Calculations on monoclinic Hg3Tl2Se4 (C2/c) (on the r2SCAN+rVV10 structure) with HISS yield a calculated E_gap of 2.07 eV. As measured, it has an optical gap of 1.57 eV (at an unstated temperature). Calculations on Tl2Hg3S4 (C2/c) with AM05 yield a calculated E_gap of 1.67 eV. Measurements on it find an optical gap of 2.05 eV (at an unstated temperature). With G0W0 from r2SCAN, we obtain for orthorhombic LaGaO3 (Pnma) (on the r2SCAN structure) a calculated E_gap of 5.86 eV. Experiment gives LaGaO3 (Pnma) a band gap of 4.4 eV (orthorhombic perovskite). Calculations on CsCl-type TlBr with HSE06+D3 yield a calculated E_gap of 2.42 eV. Measurements on TlBr (Pm-3m) find a band gap of 2.68 eV (CsCl type).